Computed values

orthorhombic B$_4$PAs$_2$Sb (space group Pmm2) by PBE => mean atomic volume 14 A^3/atom
La2LuInO6 (space group R3) by r2SCAN => electron effective mass 0.49 m_0
hexagonal Sc$_2$H$_3$P$_3$O$_9$ (space group P6$_3$/m), ε$_{biax}$ = +3.6% in the (0001) plane by PBE => strain perpendicular to the (0001) plane -0.676 %
trigonal GeSi$_2$ (space group P$\bar{3}$m1), ε$_{biax}$ = -2% in the (0001) plane by LDA => hole conductivity effective mass (directional harmonic mean) 0.191 m_0, E(ε) − E(0) 11.38 meV atom⁻¹, mean in-plane stress σ$_∥$ (positive = tensile) -4.647 GPa
hexagonal BN (space group P$\bar{6}$m2), +3% biaxial strain parallel to (0001), zero out-of-plane strain by optB88-vdW => E(ε) − E(0) 49.91 meV atom⁻¹, mean in-plane stress σ$_∥$ (positive = tensile) 28.32 GPa
tetragonal Sr$_2$TiNbO$_6$ (space group P4/mmm), +1.6% axial strain in the [110] direction by optB88-vdW => density of states within about 0.2 eV of the Fermi energy 0.199 states/eV per atom
tetragonal Sn$_3$MgO$_4$ (space group P4mm) by rVV10 => electron effective mass 0.50 m_0
tetragonal NaCuSe (space group P4/nmm) by PBE+D3(BJ)+U (remark: without LO-TO splitting) => ω$_{max}$(Γ) 197 cm-1
SnGe4Pb (space group P21) by MACE-MPA-0 (machine-learned potential) => K$_0$ 49 GPa
rhombohedral ScBiFe$_2$O$_6$ (space group R3) by LDA (remark: doubtful) => hole conductivity effective mass (directional harmonic mean) 1.376 m_0
orthorhombic BaSrRu$_2$O$_6$ (space group Pmma), Pmma ordering, 33% unlike pairs by PBEsol => E$_f$ -1.9 eV/atom
CeMo2CSi2 (space group P4/mmm) by PBEsol => a 4.183 Å, cell parameter along the c axis 5.297 Å, calculated density 7.171 g/cm³, mean NN distance 2.266 Å, d$_{min}$(Mo–first shell) 2.091 Å, largest Mo–ligand distance in the first coordination shell 2.091 Å [observed: a = 4.213, c = 5.376 Å (tetragonal CeCr2Si2C-type)]
trigonal MoSeTe (space group P$\bar{3}$m1), ε$_{biax}$ = +2.4% in the (0001) plane by LDA (remark: doubtful) => electron effective mass 0.65 m_0
HfPt3Si4 (space group Pm) by PBE => density of states within about 0.2 eV of the Fermi energy 0.503 states/eV per atom
trigonal ordered Ga$_{0.5}$Al$_{0.5}$N (space group P3m1), P3m1 ordering, 38% unlike pairs by PBEsol => relative energy taking the P3m1 atomic ordering with 25% unlike-species pairs as zero 0.714 meV atom⁻¹
Ag2KVF6 (space group Fm-3m) by SevenNet-0 (machine-learned potential) => mean atomic volume 17 A^3/atom
trigonal ordered Hg$_{0.5}$Zn$_{0.5}$S (space group P3m1), at a pressure of 4 GPa by LDA => change in cell volume -4.874 %
rhombohedral ZrTa (space group R$\bar{3}$m) by EAM (force field) => wavenumber of the lowest-lying optical phonon at the Brillouin zone centre (negative if imaginary) 62.12 cm-1
tetragonal WSe$_3$ (space group P$\bar{4}$2$_1$m) by PBE+D3(BJ) => a 11.80 Å, cell parameter along the c axis 3.854 Å, calculated density 5.209 g/cm³, mean NN distance 2.310 Å, d$_{min}$(W–first shell) 2.267 Å, largest W–ligand distance in the first coordination shell 2.437 Å
rhombohedral K$_4$ZnBiAs (space group R3m) by PBE => calculated density 2.869 g/cm³, mean NN distance 3.051 Å, a 5.973 Å, cell parameter along the c axis 28.41 Å, mean radius of the first coordination shell around the bismuth site 2.594 Å
WVS4 (space group P-6m2) by LDA => magnetic moment per atom 0.0 μB per atom
columbite TiO$_2$, ε$_{biax}$ = -1% in the (010) plane by PBEsol => mean atomic volume 10 A^3/atom [observed: unstrained TiO2 (P42/mnm): volume 10.41 Å³/atom (diffraction)]
tetragonal FePt$_2$Au (space group P4/mmm), lattice parameters set to FePt$_2$Ni values by PBEsol => ⟨v$_F$⟩ 3.365 10⁵ m/s, electron spin polarization in an energy window around E$_F$ -59.76 %, largest on-site spin moment 2.960 Bohr magnetons
hexagonal Ni$_2$Au$_2$CdGe (space group P$\bar{6}$m2) by MACE-MPA-0 (machine-learned potential) => mean atomic volume 16 A^3/atom
cubic Ni$_2$MnGa (space group Fm$\bar{3}$m) by PBEsol (remark: without LO-TO splitting) => ω$_{max}$(Γ) 261 cm-1
trigonal CdZnSSe (space group P3m1), +3.6% axial strain in the [0001] direction by PBE+D3(BJ) => hole conductivity effective mass (directional harmonic mean) 0.220 m_0, E(ε) − E(0) 8.208 meV atom⁻¹, applied uniaxial stress (σ > 0 for tension) 3.261 GPa
HfSnSeS3, sheet, -1% uniaxial strain along a shortest lattice vector by PBEsol => work function Φ 6.1 eV
rhombohedral MgCoO$_2$ (space group R$\bar{3}$m), at a pressure of 2 GPa by HSE06 => magnetic moment per atom 0.8 μB per atom
hexagonal Rb$_5$CuSe$_3$ (space group P$\bar{6}$2m) by PET-MAD-S 1.6 (machine-learned potential) => E$_f$ -1.0 eV/atom
alpha-MoSi$_2$, +1.2% axial strain in the [001] direction by PBE => wavenumber of the lowest-lying optical phonon at the Brillouin zone centre (negative if imaginary) 266.1 cm-1
rhombohedral LaLuH$_6$ (space group R$\bar{3}$m) by PET-OMat-S (machine-learned potential) => wavenumber of the lowest-lying optical phonon at the Brillouin zone centre (negative if imaginary) 22.85 cm-1
tetragonal ScBiO$_2$Te (space group I4mm), ε$_{biax}$ = -1% in the (110) plane by PBEsol => wavenumber of the lowest-lying optical phonon at the Brillouin zone centre (negative if imaginary) 58.70 cm-1